Compound & Space group & Case & Method & Remark & ω_max(Γ) [cm⁻¹] & experiment \\
\hline
NaCd2GaSe4 & I-4 & - & r²SCAN & without LO-TO splitting & 238 & - \\
Cu2AlBSe4 & I-4 & - & r²SCAN & without LO-TO splitting & 542 & - \\
Sc6Ga2N & Fm-3m & - & r²SCAN & without LO-TO splitting & 502 & - \\
Mg2Zn3Te5 & I-4m2 & - & r²SCAN & without LO-TO splitting & 304 & - \\
AgInTe2 & P-4m2 & - & r²SCAN & without LO-TO splitting & 173 & AgInTe2 (I-42d): highest zone-centre phonon = 168 cm⁻¹ (far-infrared reflectivity) \\
InB3P2As2 & Cm & - & r²SCAN & without LO-TO splitting & 739 & - \\
WAlO4 & Cmmm & uniaxial [001] strain of -1.5% & r²SCAN & without LO-TO splitting & 894 & - \\
Mg2Mn2SeTe3 & P-4m2 & on the lattice of Mg2Zn2SeTe3 & HSE & without LO-TO splitting & 318 & - \\
AlB3As4 & R3m & - & r²SCAN & without LO-TO splitting & 684 & - \\
InAlPSb & R3m & uniaxial [1-100] strain of -1.2% & r²SCAN & without LO-TO splitting & 427 & - \\
In4N2S2Se & C2/m & - & PET-OMat-S (machine-learned potential) & without LO-TO splitting & 621 & - \\
In3Ga2As4Sb & R3m & -1% biaxial strain parallel to (0001) & MACE-MPA-0 (machine-learned potential) & without LO-TO splitting & 239 & - \\